Calculated properties

[PBE0@PBE] double perovskite Ba2CaTeO6, P = 3 GPa: calculated minimum direct band gap = 6.157 eV
[HSE06@PBE] MgCaO2 (R-3m), (11-20) biaxial strain, ε = +2%: calculated minimum direct band gap = 5.949 eV
[PBE0] YCuTe2 (P3m1), (10-10) biaxial strain, ε = -1.2%: calculated minimum direct band gap = 2.601 eV
[HSE06@PBE] Hf2ZrSSe5 (P3m1), +1.5% biaxial strain in the (0001) plane, other dimensions held: calculated minimum direct band gap = 1.937 eV
[SCAN] Ge6SeTe5 (Cm), +1% biaxial strain in the (001) plane: calculated minimum direct band gap = 0.590 eV
[GFN1-xTB (tight binding)] ordered W0.5Mo0.5S2 (P-6m2) (remark: doubtful: it relaxed to a cell whose proportions differ from the given one's by over 8%): calculated minimum direct band gap = 1.125 eV [measured: W0.5Mo0.5S2 (alloy, P63/mmc): smallest direct gap = 1.85 eV (photoluminescence)]
[HSE06@PBE] α-Si3N4, (10-10) biaxial strain, ε = -0.8%: calculated minimum direct band gap = 6.078 eV [measured: unstrained Si3N4 (P31c): optical gap = 5.6 eV (powder, diffuse reflectance edge)]
[HSE06@PBE] Ag3AsSe3 (R3c): calculated minimum direct band gap = 1.953 eV
[LDA] ordered Mg0.25Zn0.75S (P3m1): calculated minimum direct band gap = 2.110 eV [measured: Mg0.25Zn0.75S (alloy, P63mc): band gap = 3.95 eV (film, 300 K, optical transmission)]
[HSE06@PBE] matlockite-type BaFCl: calculated minimum direct band gap = 6.872 eV
[AM05] spinel CdIn2S4: calculated minimum direct band gap = 1.324 eV [measured: smallest direct gap = 2.62 eV (spinel, 300 K, allowed transition, optical)]
[PBEsol0] SnO (Pmn21): calculated minimum direct band gap = 3.334 eV [measured: SnO (P4/nmm): smallest direct gap = 2.27 eV]
[HSE06+D3(BJ)-ATM] delafossite ScCuO2 (R-3m): calculated minimum direct band gap = 3.647 eV [measured: optical gap = 3.88 eV (3-layer polytype, powder, UV-vis absorption spectra)]
[PBEsol+D3(BJ)] ordered Hg0.5Zn0.5S (Cm), (010) biaxial strain, ε = -0.75%: calculated minimum direct band gap = 0.777 eV
[HSE06@PBE] Zn7GeO8 (Cm): calculated minimum direct band gap = 2.275 eV
[HSE06@PBE] LaYO3 (P-3m1), +1.6% biaxial strain in the (0001) plane: calculated minimum direct band gap = 5.600 eV